{"formula": "cesium calcium silicide (Cs2CaSi4)", "sg": "P21/m, monoclinic", "xc": "r²SCAN", "volume [Å³ per atom]": 32}
{"formula": "HS2Ta", "sg": "P3m1, trigonal", "xc": "GGA-PBE", "volume [Å³ per atom]": 16}
{"formula": "cubic CsClO4", "sg": "F-43m", "measured": "volume = 21.01 Å³/atom (diffraction)", "xc": "r²SCAN", "volume [Å³ per atom]": 21}
{"formula": "BF2N2P", "sg": "Pc, monoclinic", "xc": "optB86b-vdW", "volume [Å³ per atom]": 11}
{"formula": "scandium hafnium zirconium chloride (ScHfZrCl7)", "sg": "C2, monoclinic", "xc": "r²SCAN+rVV10", "volume [Å³ per atom]": 24}
{"formula": "tetragonal Na3SbS4", "sg": "P-421c", "measured": "volume = 23.39 Å³/atom (diffraction)", "xc": "HSE", "volume [Å³ per atom]": 24}
{"formula": "B2 RhSc", "measured": "volume = 16.45 Å³/atom (diffraction)", "xc": "r²SCAN", "volume [Å³ per atom]": 17}
{"formula": "nickel chromium selenide (NiCr2Se4)", "sg": "C2/m, monoclinic", "xc": "r²SCAN", "volume [Å³ per atom]": 19}